Calculated properties

anti-La2O3-type Mg3Sb2 / BLYP+D3(BJ) / bulk elastic modulus 49 GPa; vs experiment: bulk modulus 38 GPa (trigonal CaAl2Si2-type, 300 K, equation of state fit to powder XRD)
SnGeO4 (Pnc2), -1.5% biaxial strain in the (001) plane / GGA-PBEsol / average volume per atom 10.4 Å³ per atom
MoTe2 (molybdenum ditelluride), 2D sheet / PW91 / theoretical energy band gap 1.06 eV
WO3 (tungsten(VI) oxide) (P1) / GGA-PBE / theoretical energy band gap 2.88 eV; vs experiment: WO3 (phase not stated): band gap 2.7 eV (indirect, approximate)
WMoS2Se2 (P-6m2), +1.5% biaxial strain in the (0001) plane / r²SCAN / theoretical minimum vertical band gap 0.556 eV; vs experiment: WMoS2Se2 (alloy, P63/mmc): optical gap 1.74 eV (nanostructure, UV-Vis absorbance)
C15 ScCo2 / GGA-PBE / magnetization M 0.59 μB per atom
NaLiBr2 (P4/mmm) / LDA (remark: without LO-TO splitting) / top zone-centre optical mode 206 cm⁻¹
Hf4Ir7Co (C2/m) / GGA-PBEsol / average volume per atom 15.9 Å³ per atom
CrIr3 (Pm-3m) / GGA-PBE / density of electronic states g(E) within roughly 0.2 eV on either side of the Fermi level 0.733 states/eV per atom / avg. Fermi velocity v_F 5.549 10⁵ m/s / spin polarization ratio near the Fermi energy 42.37 % / maximum site-projected spin moment 1.687 μ_B
LiAuSb (P4/nmm), -3% biaxial strain in the (100) plane / r²SCAN / average volume per atom 21.5 Å³ per atom
InAlSb2 (R3m) / GGA-PBE / elastic constant C33 82.99 GPa / elastic constant C44 20.99 GPa / polycrystalline Poisson's ratio ν (Hill average) 0.264 / H_V (empirical estimate) 3.561 GPa / v_L (polycrystal) 3.904 km s⁻¹ / transverse wave speed c_T in a polycrystalline solid 2.212 km s⁻¹
Ge2BiSbTeSe4 (Cm), -1.2% biaxial strain in the (100) plane / GGA-PBEsol / average volume per atom 26.7 Å³ per atom
rock salt germanium monosulfide / GGA-PBE (remark: doubtful: it includes the strain energy of another functional's geometry) / energy difference ΔE with respect to the Pnma phase 44.85 meV/atom
La2Mn3Ir3Ge4 (P2/m) / GGA-PBE / magnetization M 0.56 μB per atom
Pb2HfTiO6 (Amm2) / PBE+U / average volume per atom 13.8 Å³ per atom
BiFeSe3 (R3m) / GGA-PBEsol / E_form -0.05 eV atom⁻¹
PdPtNi2 (Pmm2), on the lattice of FePtNi2 / GGA-PBEsol / density of electronic states g(E) within roughly 0.2 eV on either side of the Fermi level 1.641 states/eV per atom / avg. Fermi velocity v_F 2.075 10⁵ m/s / spin polarization ratio near the Fermi energy -63.70 % / maximum site-projected spin moment 0.751 μ_B
Pb2Sn4S3Se3 (P2/m) / GGA-PBEsol / lattice constant a 7.237 angstrom / b-axis lattice constant 4.176 angstrom / length of lattice vector c 10.22 angstrom / density 6.574 g cm⁻³ / ⟨d_NN⟩ 2.938 angstrom / lattice angle β of the conventional cell 90.04 degrees
YNbSi2 (Pmc21) / PET-OMAD-S (machine-learned potential) / bulk elastic modulus 126 GPa
ZrPtS4 (P2/m), +2.4% uniaxial strain along [010], other dimensions held / PBE+D3(BJ) / E_strained − E_unstrained 5.535 meV/atom / uniaxial stress (+ tensile, − compressive) 3.811 GPa
Sn2GeSiO8 (P3) / GGA-PBEsol / m_h* (harmonic average over directions) 3.252 m_0
AgCuAl3 (P2/m), +1% uniaxial strain along [100] / GGA-PBEsol / theoretical energy band gap 0.00 eV
CoNi4Si10 (C2/m) / r²SCAN / density of electronic states g(E) within roughly 0.4 eV on either side of the Fermi level 0.186 states/eV per atom
Pt2Mo-type VNi2 / MS2 / theoretical energy band gap 0.00 eV